Simulation summary

NiCuSn (space group I4mm, #107), at a pressure of 8 GPa; DFT (PBEsol); average volume per atom 13.5 Å3/atom
Au₂SnBi (space group R3̄m, #166); DFT (PBEsol); average DOS within approximately ±0.2 eV of the Fermi level 0.421 states/eV per atom; average vF 10.58 10⁵ m/s; energy per atom referenced to the Cm structure 55.50 meV per atom
InBi (space group Fm-3m); r2SCAN meta-GGA; average DOS within approximately ±0.2 eV of the Fermi level 0.624 states/eV per atom; average vF 10.86 10⁵ m/s
Co2Pt2PdNi (space group P4mm), -0.75% biaxial strain in the (001) plane; EAM (force field); average volume per atom 12.9 Å3/atom
MoIrRu3Ni3 (space group P-4m2); MACE-MPA-0 (machine-learned potential); lowest ω_opt(Γ) (< 0 if imaginary) 104.7 cm⁻¹
CoNiB₂ (space group Pmc2₁, #26); RPA@r2SCAN (remark: doubtful: it includes the strain energy of another functional's geometry); formation energy -0.19 eV atom⁻¹
MgMnF₆ (space group P312, #149); mTASK (remark: doubtful); electron band mass 3.86 m₀
Sc2AlGaN4 (space group Pm); DFT (PBEsol); a 5.940 Å; cell length b 3.341 Å; c 9.953 Å; D_calc 4.080 g/cc; mean nearest-neighbour (NN) spacing 1.953 Å; conventional unit cell angle β 90.02 degrees
Ni₂CuGa (space group P4/mmm, #123); r2SCAN meta-GGA; C33 231.9 GPa; C44 126.6 GPa; Poisson's ratio from the Hill-averaged bulk and shear moduli 0.313; polycrystalline longitudinal sound velocity 5.673 km/s; transverse wave speed cT in a polycrystalline solid 2.961 km/s; Debye temperature from elastic constants 439.1 K
Nb₂Mo₃Ru₃ (space group Cmmm, #65); DFT (PBEsol); average DOS within approximately ±0.2 eV of the Fermi level 0.892 states/eV per atom
CuCNO (space group P6₃mc, #186); DFT (PBEsol); calculated bandgap energy 1.35 eV
BaNiCl₆ (space group R3̄m, #166), at a pressure of 1 GPa; r2SCAN meta-GGA; median optical excitation energy 1.634 eV
Pb₄ZnS₃Se₂ (space group I4mm, #107), using the Pb₄CdS₃Se₂ cell parameters; DFT (PBEsol) (remark: doubtful: the gap is so narrow that the bands may be inverted); electron band mass 0.22 m₀
RbLiHgTe₂ (space group I4̄m2, #119); r2SCAN meta-GGA; average volume per atom 32.6 Å3/atom
C₄H₃F₂N (space group Pbca, #61), at a pressure of 3 GPa; PET-OMat-S+D3(BJ) (machine-learned potential); average volume per atom 9.1 Å3/atom [lab value: C4H3F2N (Pbca) at ambient pressure: volume 10.40 Å³/atom (120 K, diffraction)]
Ta4Fe3 (space group P6/mmm); PBEsol+SOC; net spin moment 0.57 Bohr magnetons per atom